First-principles data

When KAl3(SO4)2(OH)6 (R-3m) is calculated with AM05, the longitudinal sound velocity is 6.44 km s⁻¹, the transverse speed of sound is 4.07 km s⁻¹ and the Debye temperature (Θ_D) is 612 K.

Experimentally, SnNb3 (Pm-3n) has a Debye temperature of 228 K (calorimetric, low-temperature limit). When A15 SnNb3 is calculated with AM05, the longitudinal sound velocity is 5.03 km s⁻¹, the transverse speed of sound is 2.06 km s⁻¹ and the Debye temperature (Θ_D) is 264 K.

In experiments on ZnO (P63mc), the longitudinal speed of sound is 6.35 km/s, the transverse speed of sound is 2.803 km/s (zincite, polycrystal, 298 K, 99% dense, ultrasonic interferometry) and the Debye temperature is 416 K (wurtzite, calorimetric, low-temperature limit). We ran r2SCAN+D3 on wurtzite ZnO (P63mc) and found that its longitudinal sound velocity is 6.00 km s⁻¹, its transverse speed of sound is 2.66 km s⁻¹ and its Debye temperature (Θ_D) is 393 K.

As measured, SmTe (Fm-3m) has a Debye temperature of 151 K (NaCl type, 298 K, diffraction, X-ray Debye-Waller factors). We ran RPBE on rock-salt SmTe (No. 225) (4f electrons in the valence) and found that its longitudinal sound velocity is 3.04 km s⁻¹, its transverse speed of sound is 1.84 km s⁻¹ and its Debye temperature (Θ_D) is 179 K.

In experiments on Sm (R-3m), the longitudinal speed of sound is 2.875 km/s (293 K), the transverse speed of sound is 1.618 km/s (293 K) and the Debye temperature is 147 K (calorimetric). We ran r2SCAN+D3 on alpha-Sm (No. 166) and found that its longitudinal sound velocity is 2.93 km s⁻¹, its transverse speed of sound is 1.74 km s⁻¹ and its Debye temperature (Θ_D) is 177 K.

When CoSb3 (Im-3) is measured, the longitudinal speed of sound is 4.59 km/s, the transverse speed of sound is 2788 m/s and the Debye temperature is 307 K (skutterudite, 298 K, from elastic constants, 99.5% dense). When CoSb3 skutterudite is calculated with r2SCAN+D4, the longitudinal sound velocity is 4.91 km s⁻¹, the transverse speed of sound is 2.96 km s⁻¹ and the Debye temperature (Θ_D) is 342 K.

We ran r²SCAN on spinel Ti2LiO4 and found that its longitudinal sound velocity is 8.01 km s⁻¹.

When AuSrSi3 (I4mm) is measured, the Debye temperature is 410 K (BaNiSn3 type, polycrystal, calorimetric, specific heat). When AuSrSi3 (No. 107) is calculated with MS2, the longitudinal sound velocity is 4.91 km s⁻¹, the transverse speed of sound is 2.68 km s⁻¹ and the Debye temperature (Θ_D) is 332 K.

Experiment gives La3Se4 (I-43d) a Debye temperature of 201 K (calorimetric, low-temperature heat capacity). We ran r2SCAN+rVV10 on La3Se4 (No. 220) and found that its longitudinal sound velocity is 4.08 km s⁻¹, its transverse speed of sound is 2.05 km s⁻¹ and its Debye temperature (Θ_D) is 229 K.

When θ-Fe4Al13 (C2/m) is calculated with vdW-DF-cx, the longitudinal sound velocity is 7.66 km s⁻¹, the transverse speed of sound is 4.46 km s⁻¹ and the Debye temperature (Θ_D) is 608 K.

In the lab, Ti (P63/mmc) shows a longitudinal speed of sound of 6100 m/s (typical value), a transverse speed of sound of 3125 m/s (298 K) and a Debye temperature of 420 K (low-temperature value). When α-Ti (No. 194) is calculated with revPBE, the longitudinal sound velocity is 6.18 km s⁻¹, the transverse speed of sound is 3.27 km s⁻¹ and the Debye temperature (Θ_D) is 417 K.

In the lab, Ga5Gd3O12 (Ia-3d) shows a longitudinal speed of sound of 6.4 km/s (garnet, single crystal, 293 K, Hill average of single-crystal constants, adiabatic, ultrasonic pulse), a transverse speed of sound of 3.528 km/s (garnet, single crystal, 293 K, Hill average of single-crystal constants, adiabatic, ultrasonic pulse) and a Debye temperature of 520 K. When gadolinium gallium garnet (Ga5Gd3O12) is calculated with r2SCAN+rVV10, the longitudinal sound velocity is 6.42 km s⁻¹, the transverse speed of sound is 3.49 km s⁻¹ and the Debye temperature (Θ_D) is 510 K.

In experiments on Mg2Ge (Fm-3m), the Debye temperature is 363 K. We ran vdW-DF2 on antifluorite Mg2Ge (Fm-3m) and found that its longitudinal sound velocity is 5.69 km s⁻¹, its transverse speed of sound is 3.61 km s⁻¹ and its Debye temperature (Θ_D) is 417 K.

When AgCl (Fm-3m) is measured, the longitudinal speed of sound is 3.132 km/s (rock salt, 293 K, Hill average of single-crystal constants, ultrasonic pulse), the transverse speed of sound is 1.206 km/s (rock salt, 300 K, Hill average of single-crystal constants, ultrasonic pulse) and the Debye temperature is 180 K. We ran revTPSS on B1 AgCl and found that its longitudinal sound velocity is 3.18 km s⁻¹, its transverse speed of sound is 1.00 km s⁻¹ and its Debye temperature (Θ_D) is 111 K.

When ZrSiS (No. 129) is calculated with GGA-PBEsol, the longitudinal sound velocity is 7.31 km s⁻¹, the transverse speed of sound is 4.38 km s⁻¹ and the Debye temperature (Θ_D) is 564 K.

Measurements on Ti3SiC2 (P63/mmc) find a longitudinal speed of sound of 9100 m/s (312 MAX phase), a transverse speed of sound of 5.61 km/s (polycrystal) and a Debye temperature of 804 K (polycrystal, from elastic constants). When alpha-Ti3SiC2 is calculated with GGA-PBE, the longitudinal sound velocity is 9.09 km s⁻¹, the transverse speed of sound is 5.58 km s⁻¹ and the Debye temperature (Θ_D) is 799 K.

In the lab, NiO (Fm-3m) shows a longitudinal speed of sound of 6.6 km/s (293 K), a transverse speed of sound of 3.68 km/s (293 K) and a Debye temperature of 579 K (298 K, from elastic constants, sound velocities). When NiO (Fm-3m) is calculated with vdW-DF3-opt2, the longitudinal sound velocity is 6.72 km s⁻¹, the transverse speed of sound is 3.36 km s⁻¹ and the Debye temperature (Θ_D) is 533 K.

In experiments on B4C (R-3m), the longitudinal speed of sound is 13.89 km/s (ceramic, hot pressed, 97% purity, 99% dense, average of seven samples, ultrasonic pulse-echo), the transverse speed of sound is 8.77 km/s (ceramic, 298 K, hot-pressed, 97% purity, about 99% dense, unstressed, ultrasonic pulse-echo) and the Debye temperature is 1370 K (calorimetric). When rhombohedral B4C is calculated with revTPSS, the longitudinal sound velocity is 13.6 km s⁻¹, the transverse speed of sound is 8.31 km s⁻¹ and the Debye temperature (Θ_D) is 1398 K.

Experimentally, Al2Ca3Si3O12 (Ia-3d) has a longitudinal speed of sound of 9.331 km/s (295 K, Voigt-Reuss-Hill average of measured elastic constants), a transverse speed of sound of 5.43 km/s (grossular (garnet)) and a Debye temperature of 816 K (single crystal, from elastic constants, mean sound speed from measured single-crystal elastic constants). When grossular garnet Al2Ca3Si3O12 is calculated with revPBE+D3, the longitudinal sound velocity is 9.07 km s⁻¹, the transverse speed of sound is 5.34 km s⁻¹ and the Debye temperature (Θ_D) is 805 K.

Experiment gives FeSi2 (Cmce) a Debye temperature of 618 K (β, powder, 300 to 850 K, from temperature dependence of Mössbauer absorption area, Mössbauer f-factor). We ran RPBE on FeSi2 (Cmce) and found that its longitudinal sound velocity is 8.33 km s⁻¹, its transverse speed of sound is 5.05 km s⁻¹ and its Debye temperature (Θ_D) is 712 K.

In the lab, Al5Co2 (P63/mmc) shows a Debye temperature of 601 K (single crystal, calorimetric, relaxation calorimetry). We ran optB88-vdW on Al5Co2 (No. 194) and found that its longitudinal sound velocity is 7.33 km s⁻¹, its transverse speed of sound is 4.32 km s⁻¹ and its Debye temperature (Θ_D) is 594 K.

When CoSe2 (Pa-3) is measured, the Debye temperature is 345 K (calorimetric, low-temperature specific heat). We ran vdW-DF-cx on cubic CoSe2 (No. 205) and found that its longitudinal sound velocity is 5.32 km s⁻¹, its transverse speed of sound is 3.17 km s⁻¹ and its Debye temperature (Θ_D) is 413 K.

Measurements on Rh3Hf (Pm-3m) find a Debye temperature of 400 K (Cu3Au type, calorimetric, annealed 3 h at 1700 °C, low-temperature specific heat). When Cu3Au-type Rh3Hf is calculated with revTPSS, the longitudinal sound velocity is 5.61 km s⁻¹, the transverse speed of sound is 3.14 km s⁻¹ and the Debye temperature (Θ_D) is 420 K.

In experiments on V2O3 (R-3c), the longitudinal speed of sound is 7.517 km/s (α-Al2O3 type (trigonal), single crystal, 273 K, Hill average, ultrasonic pulse), the transverse speed of sound is 4.058 km/s (α-Al2O3 type (trigonal), single crystal, 273 K, Hill average, ultrasonic pulse) and the Debye temperature is 621.3 K (α-Al2O3 type (trigonal), single crystal, 273 K, from elastic constants, from Hill average moduli, ultrasonic pulse). When corundum-type V2O3 (No. 167) is calculated with r2SCAN+rVV10, the longitudinal sound velocity is 8.11 km s⁻¹, the transverse speed of sound is 4.27 km s⁻¹ and the Debye temperature (Θ_D) is 661 K.

Experimentally, NaCl (Fm-3m) has a longitudinal speed of sound of 4.6 km/s (halite), a transverse speed of sound of 2.603 km/s (rock salt, 295 K, Hill average of measured single-crystal constants, ultrasonic pulse) and a Debye temperature of 320 K (calorimetric, limit T to 0 K). We ran r2SCAN+rVV10 on rock-salt NaCl and found that its longitudinal sound velocity is 4.88 km s⁻¹, its transverse speed of sound is 2.84 km s⁻¹ and its Debye temperature (Θ_D) is 333 K.

Experiment gives VN (Fm-3m) a Debye temperature of 420 K (calorimetric). We ran vdW-DF2 on cubic VN and found that its longitudinal sound velocity is 8.31 km s⁻¹, its transverse speed of sound is 4.55 km s⁻¹ and its Debye temperature (Θ_D) is 714 K.

In the lab, GaP (F-43m) shows a longitudinal speed of sound of 6.32 km/s (298 K), a transverse speed of sound of 3.75 km/s and a Debye temperature of 450 K (zincblende, 0 K). We ran optB88-vdW on zinc-blende GaP (F-43m) and found that its longitudinal sound velocity is 5.99 km s⁻¹, its transverse speed of sound is 3.56 km s⁻¹ and its Debye temperature (Θ_D) is 423 K.

In experiments on Nb2CAs (P63/mmc), the Debye temperature is 520 K (211 MAX phase, calorimetric). When Nb2CAs MAX phase (No. 194) is calculated with BEEF-vdW, the longitudinal sound velocity is 6.79 km s⁻¹, the transverse speed of sound is 3.91 km s⁻¹ and the Debye temperature (Θ_D) is 527 K.

In experiments on Ga3Fe (P42/mnm), the Debye temperature is 382 K (single crystal, calorimetric, T^3 term of heat capacity below 3 K). We ran MS2 on Ga3Fe (No. 136) and found that its longitudinal sound velocity is 5.54 km s⁻¹, its transverse speed of sound is 3.24 km s⁻¹ and its Debye temperature (Θ_D) is 428 K.

When trirutile CoSb2O6 is calculated with LDA, the longitudinal sound velocity is 6.77 km s⁻¹, the transverse speed of sound is 3.67 km s⁻¹ and the Debye temperature (Θ_D) is 539 K.

When Cr3Ir (Pm-3n) is measured, the Debye temperature is 449 K (calorimetric, specific heat). When Cr3Ir (Pm-3n) is calculated with MS2, the longitudinal sound velocity is 6.02 km s⁻¹, the transverse speed of sound is 3.37 km s⁻¹ and the Debye temperature (Θ_D) is 477 K.

Measurements on NaI (Fm-3m) find a longitudinal speed of sound of 2.731 km/s (NaCl structure, polycrystal, derived from elastic constants and density, VRH average), a transverse speed of sound of 1.518 km/s (NaCl structure, polycrystal, derived from elastic constants and density, VRH average) and a Debye temperature of 164 K (rocksalt, calorimetric, low-temperature limit). We ran vdW-DF-cx on NaI (Fm-3m) and found that its longitudinal sound velocity is 2.81 km s⁻¹, its transverse speed of sound is 1.61 km s⁻¹ and its Debye temperature (Θ_D) is 162 K.